With DFT-LDA, we obtain for S2Se2TiV (space group P-3m1) a density of states within about 0.2 eV of the Fermi energy of 0.571 states/eV per atom, a highest spin magnetic moment among all atomic sites of 0.000 Bohr magnetons and a degree of spin polarisation around E_F of 3.62 %.

With DFT (PBEsol), we obtain for Pd20AgAu3 (space group I4/mmm) a cell volume per atom of 15 Å³/atom.

With MACE-MPA-0 (machine-learned potential), we obtain for Pb3SSeTe (space group P3m1) a lowest Γ-point phonon frequency excluding acoustic modes (imaginary reported as negative) of 30.05 1/cm.

Calculations on Al3Zr2 (space group Fdd2) (ε_biax = -1% in the (001) plane) with DFT (PBEsol) yield a density of states within about 0.2 eV of the Fermi energy of 0.558 states/eV per atom, an E_strain of 2.777 meV per atom and a mean in-plane normal stress in the tension-positive convention of -2.541 GPa.

With r2SCAN meta-GGA, we obtain for Y4Pd2ZnGa (space group R-3m) a density of states within about 0.2 eV of the Fermi energy of 0.598 states/eV per atom, a G_H of 30.47 GPa, an E_Hill of 81.27 GPa, an elastic stiffness c11 of 125.5 GPa, an elastic stiffness c12 of 61.54 GPa and an elastic stiffness c13 of 58.40 GPa.

Calculations on CaO (quicklime) (space group Pm-3m) (under an applied pressure of 4 GPa) with SCAN+rVV10 yield an average electron effective mass of 0.59 m_0. Experiment gives CaO (phase not stated) at ambient pressure an electron mass of 0.68 m_e (700 to 800 K, polaron, Hall mobility).

With r2SCAN meta-GGA, we obtain for CdMg2ZnTe4 (space group Pmm2) a cell volume per atom of 33 Å³/atom.

Calculations on C8H6CrS4 (space group P-1) with r2SCAN+rVV10 yield a cell volume per atom of 15 Å³/atom.

With PET-OMat-S (machine-learned potential), we obtain for FeMnSi2Y (space group F222) (under an applied pressure of 3 GPa) a cell volume per atom of 15 Å³/atom.

With HSE06 hybrid DFT, we obtain for AuLi2 (space group Immm) a theoretical band gap of 0.0 eV.

With PET-OMat-S (machine-learned potential), we obtain for CuHfNb2 (space group P4/mmm) a lowest Γ-point phonon frequency excluding acoustic modes (imaginary reported as negative) of 74.36 1/cm.

Calculations on MoS2 (molybdenum disulphide) (space group P-6m2) (under an applied pressure of 2 GPa) with AK13 yield a directional harmonic mean hole mass ⟨1/m_h*⟩⁻¹ of 0.822 m_0 and a median energy of optical excitations of 4.002 eV. As measured, MoS2 (2H, P63/mmc) at ambient pressure has a hole mass of 0.8 m_e (in the basal plane, 20 K, ARPES).